Formula	Symmetry	System	Functional	Remark	Result	expt.
BaPbSn$_{2}$O$_{6}$	P4/mmm, no. 123	at a pressure of 5 GPa	PBE	-	theoretical band gap 0.6 eV	-
AgBiO$_{2}$	Pmc2$_{1}$, no. 26	-	PBE	-	volume 17 Å³/atom	-
Ti$_{5}$Nb	Pmmm, no. 47	biaxially strained by -2.4% in the (010) plane	optB88-vdW	-	density of states within about 0.2 eV of the Fermi level 1.663 states/eV per atom; mean in-plane stress, positive in tension -0.822 GPa	-
TiSi2C3	P3m1	-	PBEsol	-	theoretical band gap 1.2 eV	-
SnGeSi$_{2}$O$_{8}$	Cmm2, no. 35	-	SevenNet-l3i5+D3(BJ) (machine-learned potential)	-	volume 9 Å³/atom	-
HfSnS$_{4}$	Cmmm, no. 65	-	PBEsol	-	density of states within about 0.2 eV of the Fermi level 0.077 states/eV per atom	-
MnGa$_{4}$	Im$\bar{3}$m, no. 229	-	PBE	doubtful: it includes the strain energy of another functional's geometry	formation energy -0.2 eV/atom	-
Sc$_{2}$InGaO$_{6}$	P$\bar{3}$m1, no. 164	(0001) biaxial strain, ε$_{∥}$ = +1.6%, ε$_{⊥}$ = 0	PBEsol	-	mean distance to the nearest neighbour 2.078 Å; shortest distance from O to its first shell of neighbours 1.971 Å; longest distance from O to its first shell of neighbours 2.232 Å	-
NaNbO$_{3}$	R3m, no. 160	-	SCAN	doubtful: it includes the strain energy of another functional's geometry	formation energy -2.8 eV/atom	NaNbO3 (orthorhombic, Pbcm): formation enthalpy = -1287 kJ/mol (298 K)
Mg$_{2}$Pb$_{2}$SeTe$_{3}$	Fmm2, no. 42	-	PBEsol	-	volume 37 Å³/atom	-
demicheleite-(Br) (BiSBr)	Pnma, no. 62	+1.5% uniaxial deformation along [010]	r2SCAN+D3(BJ)	-	volume 27 Å³/atom	unstrained BiSBr (Pnma): volume = 26.00 Å³/atom (diffraction)
PrV$_{4}$Mn$_{4}$Co$_{4}$	I4/mmm, no. 139	-	PBE	-	formation energy -0.1 eV/atom	-